LDA predicts that a 2D slab of Ta2MoS5Se (space group Cm) (1-layer slab) (remark: doubtful) has a work function of 6.06 eV.
r²SCAN+SOC predicts that a neutral Cd-on-Na antisite in Na2CdBr4 (space group Cmmm) (28-atom cell, from the pure elements) (remark: doubtful: it includes the strain energy of another functional's geometry) has a formation energy of 3.42 eV.
LDA gives the Cl_{I} defect (5-fold site) in Cs3LaI6 (space group P4_2/m) (1 of 24 replaced) (remark: doubtful: it includes the strain energy of another functional's geometry) a substitution energy of -0.65 eV.
r²SCAN+D3(BJ) gives MgVGaO4 (space group Imma) a spin polarisation near the Fermi level of 99.98 % and a largest spin moment on one atom of 1.629 μB.
As measured, Cu2ZnGeS2Se2 (alloy, I-4) has a band gap of 1.69 eV (film, external quantum efficiency edge). HSE06 gives Cu2ZnGeS2Se2 (space group Fmm2) a calculated widest gap near the Fermi level of 1.151 eV and a calculated gap between filled and empty levels of 1.151 eV.
HSE06 gives the Sb_{P} defect in BaSiP2O8 (space group C2/m) (1 of 8 replaced) a lattice constant a of 7.982 Å, a lattice constant b of 5.033 Å, a lattice constant c of 7.708 Å, a mean distance from the doped site to its 4 nearest neighbours of 1.838 Å and a change in volume per atom of 2.088 %.
GFN1-xTB (tight binding) gives the Ag_{Cu}[0] defect (site 2 of 2) in AgCu2I4 (space group I-4) (35-site supercell) a density of states within about 0.4 eV of the Fermi level of 1.366 states/eV per atom.
PET-OMat-S (machine-learned potential) gives Ti2NbCo4Ag (space group P2/m) a volume of 13.6 Å³ per atom.
r²SCAN+D3(BJ)-ATM gives Y3AgZn2 (space group P4/mmm) a formation energy of -0.38 eV per atom.
r²SCAN gives the Va_{S}[0] defect (site 6 of 8) in V2WMoS8 (space group P3m1) (36-atom simulation cell, with respect to the elemental phases) (remark: doubtful: it includes the strain energy of another functional's geometry) a formation energy of 3.19 eV.
r²SCAN+SOC predicts that the Cd_{In} defect in Mg2Ni3In3 (space group P6_3/mcm) (1 of 12 replaced) has a density of states within about 0.4 eV of the Fermi level of 0.398 states/eV per atom.
PBEsol gives the Sb_{Se} defect in rock salt CdSe (1 of 27 replaced) a density of states within about 0.4 eV of the Fermi level of 0.226 states/eV per atom.